PET-OMat-S (machine-learned potential) gives Hg5ZnS3Se3 (space group P3m1) a C44 of 14.86 GPa, a ν<sub>VRH</sub> of 0.343, a polycrystalline longitudinal sound velocity of 3.140 km/s, a polycrystalline transverse sound velocity of 1.537 km/s and a θ<sub>D</sub>^el of 170.0 K.
When Mn3Ge (P63/mmc) is measured, the ordered moment is 2.2 μB (for Mn, give or take 0.1, at 10 K, by polarised neutron diffraction, on a single crystal). DFT-r2SCAN gives Mn<sub>3</sub>Ge (space group Pm-3n, cubic) (in the Mo<sub>3</sub>Ge lattice) a C44 of 30.69 GPa, a maximum atom-resolved spin moment of 3.740 Bohr magnetons, a ν<sub>VRH</sub> of 0.266, a polycrystalline longitudinal sound velocity of 4.665 km/s, a polycrystalline transverse sound velocity of 2.635 km/s and a θ<sub>D</sub>^el of 353.8 K.
SevenNet-l3i5 (machine-learned potential) predicts that PbZn<sub>5</sub>S<sub>4</sub>Te<sub>2</sub> (space group R3, rhombohedral) has a C44 of 13.91 GPa, a ν<sub>VRH</sub> of 0.354, a polycrystalline longitudinal sound velocity of 3.753 km/s, a polycrystalline transverse sound velocity of 1.786 km/s and a θ<sub>D</sub>^el of 203.3 K.
SevenNet-l3i5 (machine-learned potential) gives Sc3Au2Zn (space group P4/mmm) a C44 of 34.45 GPa, a ν<sub>VRH</sub> of 0.379, a polycrystalline longitudinal sound velocity of 3.886 km/s, a polycrystalline transverse sound velocity of 1.713 km/s and a θ<sub>D</sub>^el of 213.2 K.
MACE-MPA-0 (machine-learned potential) gives La<sub>4</sub>In<sub>2</sub>O (space group I4/mmm, tetragonal) a C44 of 13.48 GPa, a ν<sub>VRH</sub> of 0.322, a polycrystalline longitudinal sound velocity of 3.511 km/s, a polycrystalline transverse sound velocity of 1.800 km/s and a θ<sub>D</sub>^el of 194.3 K.
PET-OMAD-S (machine-learned potential) predicts that CaAg<sub>2</sub>Al (space group P6<sub>3</sub>/mmc, hexagonal) has a C44 of 27.94 GPa, a ν<sub>VRH</sub> of 0.299, a polycrystalline longitudinal sound velocity of 4.024 km/s, a polycrystalline transverse sound velocity of 2.154 km/s and a θ<sub>D</sub>^el of 261.2 K.
Experiment gives Pd (Fm-3m) a C44 of 71.37 GPa (single crystal, 293 K, ultrasonic), a Poisson's ratio of 0.39 (fcc), a longitudinal speed of sound of 4.68 km/s, a transverse speed of sound of 1.958 km/s (298 K, quasi-isotropic) and a Debye temperature of 275 K. DFT-PBEsol gives Pd a C44 of 77.62 GPa, a ν<sub>VRH</sub> of 0.379, a polycrystalline longitudinal sound velocity of 4.774 km/s, a polycrystalline transverse sound velocity of 2.108 km/s and a θ<sub>D</sub>^el of 290.3 K.
SevenNet-0 (machine-learned potential) predicts that Ni<sub>5</sub>InAs (space group P4/mmm, tetragonal) has a C44 of 47.28 GPa, a ν<sub>VRH</sub> of 0.394, a polycrystalline longitudinal sound velocity of 4.902 km/s, a polycrystalline transverse sound velocity of 2.049 km/s and a θ<sub>D</sub>^el of 292.0 K.
PET-MAD-S 1.6 (machine-learned potential) predicts that Fr<sub>3</sub>Cs<sub>2</sub>AgSbP (space group R3m, rhombohedral) has a C44 of 0.42 GPa and a ν<sub>VRH</sub> of 0.430.
MACE-MPA-0 (machine-learned potential) gives Li<sub>5</sub>PS (space group P4/mmm, tetragonal) a C44 of 44.72 GPa, a ν<sub>VRH</sub> of 0.198, a polycrystalline longitudinal sound velocity of 7.170 km/s, a polycrystalline transverse sound velocity of 4.399 km/s and a θ<sub>D</sub>^el of 594.8 K.
SevenNet-0 (machine-learned potential) predicts that TaVSi (space group P4/nmm, tetragonal) has a C44 of 63.63 GPa and a ν<sub>VRH</sub> of 0.424.
PET-OMat-S (machine-learned potential) gives TiTa<sub>2</sub>VC<sub>3</sub> (space group R3m, rhombohedral) a C44 of 52.25 GPa, a ν<sub>VRH</sub> of 0.310, a polycrystalline longitudinal sound velocity of 5.915 km/s, a polycrystalline transverse sound velocity of 3.101 km/s and a θ<sub>D</sub>^el of 455.2 K.